Calculated properties

Formula; Space group; Case; expt.; Theory; Remark; Result
NaInRuH6; #149; -; -; mTASK; -; calculated lowest direct bandgap 3.664 eV
Zn2VN3; Cmc21; on the lattice of Zn2TaN3; Zn2VN3 (alloy, P63mc): band gap = 2.15 eV (film, optical transmittance edge); BLYP; -; calculated lowest direct bandgap 1.463 eV
HfTi2SiO8; #35; at a pressure of 1.5 GPa; -; PBEsol0; -; calculated lowest direct bandgap 4.119 eV
Zn2SSe; #115; at a pressure of 4.5 GPa; -; HSE06 hybrid DFT; -; calculated lowest direct bandgap 2.946 eV
Ca2MgTe3; #164; -; -; r2SCAN+D4; -; calculated lowest direct bandgap 2.913 eV
Sr2AgAs; R-3m; -; -; B1WC; -; calculated lowest direct bandgap 1.184 eV
HfZr4Se10; #164; -; -; HSE06 hybrid DFT; -; calculated lowest direct bandgap 1.797 eV
BaTa2As2O11; R-3m; -; -; DFT-LDA; -; calculated lowest direct bandgap 2.744 eV
MgBe2ZnS4; #111; +2% (001) biaxial strain, out-of-plane dimension fixed; -; rSCAN; -; calculated lowest direct bandgap 3.702 eV
Ga3Al2AsSb4; #44; -1.5% uniaxial deformation along [010]; -; HSE06 hybrid DFT; -; "calculated lowest direct bandgap 0.964 eV; strain energy per atom 1.860 meV atom⁻¹; uniaxial tensile stress (negative in compression) -1.440 GPa"
HfZrPtSe6; #156; +0.5% biaxial strain parallel to (0001); -; sX-LDA; doubtful: the gap is so narrow that the bands may be crossed or inverted; calculated lowest direct bandgap 1.031 eV
SnGe2S5Te; #1; cell parameters taken from Hf2SnS5Te; -; HSE06+D3(BJ); -; calculated lowest direct bandgap 1.107 eV
YGaO2S; #99; -; -; DSH; -; calculated lowest direct bandgap 4.067 eV
W4Se5Te3; #156; -; -; HSE06 hybrid DFT; -; calculated lowest direct bandgap 0.882 eV
CaAg2SiSTe3; Cm; -; -; GW (G0W0 from r2SCAN); -; calculated lowest direct bandgap 2.279 eV
SrCaPBr; R3m; on the lattice of SrCaAsBr; -; HSE06 hybrid DFT; -; calculated lowest direct bandgap 2.505 eV
ScGaAlN3; #107; at a pressure of 10 GPa; -; DD-PBE0; -; calculated lowest direct bandgap 1.449 eV
In3GaP3As; #8; -; -; HSE06 hybrid DFT; -; calculated lowest direct bandgap 1.152 eV
KScO2; #160; -; -; DFT (PBEsol); -; calculated lowest direct bandgap 4.427 eV
SnHgS2; #156; +0.5% uniaxial deformation along [11-20]; -; MGGAC; doubtful: the gap is so narrow that the bands may be crossed or inverted; calculated lowest direct bandgap 0.676 eV
Li2Ba2ZrS5; #12; -0.5% biaxial strain parallel to (001); -; DFT-LDA; -; calculated lowest direct bandgap 1.197 eV
Mg2CdHgSe4; #6; -; -; r2SCAN meta-GGA; -; calculated lowest direct bandgap 1.252 eV
Cd4HgSe5; #119; -; -; HISS; -; calculated lowest direct bandgap 1.456 eV
CsAuCdSe2; #67; +0.75% biaxial strain parallel to (001); -; RS-DDH; -; calculated lowest direct bandgap 3.556 eV